Calculated properties

SnPdNi2 (Cmcm, No. 63) by PBEsol -> lowest optical phonon at the zone centre (negative if imaginary) 63.93 cm⁻¹, electron-phonon coupling constant λ 0.198, electrons' mean free path at 300 K 12.52 nm
CuSr2O3 (Immm, No. 71), +1.2% biaxial strain in the (001) plane by PBEsol -> density of states within about 0.2 eV of the Fermi level 0.114 states/eV per atom, energy relative to the unstrained cell 2.346 meV/atom, mean in-plane stress, positive in tension 2.151 GPa
ordered Ta1.5Nb0.5Mo (P4/mmm, No. 123) by PET-OMat-S (machine-learned potential) -> volume 17 Å³/atom
AgBO2 (Cc) by HSE06 -> calculated band gap 2.8 eV
CsI2 (C2/m, No. 12), +6.75% shear strain between [010] and [100] by HSEsol -> lowest optical phonon at the zone centre (negative if imaginary) 11.26 cm⁻¹
YAcRb2S4 (P2/m, No. 10) by r²SCAN -> energy of formation -2.2 eV/atom
In2RhCoO8 (P-1, No. 2) by MACE-MPA-0 (machine-learned potential) -> bulk modulus 117 GPa
Ga3Co4Mn (R-3m, No. 166) by HSE06 -> calculated band gap 0.0 eV
ScSbSe3 (P2_1/m, No. 11) by PBEsol -> calculated smallest direct gap 0.921 eV
Co4Al3Ge (Pmmm) by HSEsol -> net moment 0.3 μB/atom
Zn2CaAs2 (P-3m1, No. 164) by PET-OMAD-S (machine-learned potential) -> volume 20 Å³/atom; vs experimental value: volume 21.03 Å³/atom (diffraction)
AlZn2Au3 (Cmmm, No. 65), at 7.5 GPa by PBEsol -> calculated band gap 0.0 eV
FeNiPd7 (Fmm2) by PBEsol -> density of states within about 0.4 eV of the Fermi level 1.025 states/eV per atom, spin polarisation near the Fermi level -30.53 %, shear modulus (Hill average) 74.67 GPa, Young's modulus (Hill average) 199.6 GPa, highest zone-centre vibration of the computed cell 235.0 cm⁻¹, largest spin moment on one atom 3.278 μB
AlWMoTi3 (I4/mmm, No. 139) by PET-MAD-S 1.6 (machine-learned potential) -> volume 16 Å³/atom
BiKS2 (P-3m1, No. 164) by PBEsol -> calculated band gap 1.2 eV; vs experimental value: BiKS2 (R-3m): band gap 1.55 eV (powder, diffuse reflectance)
B5N3As2 (Imm2, No. 44) by PBEsol -> elastic Debye temperature 988.0 K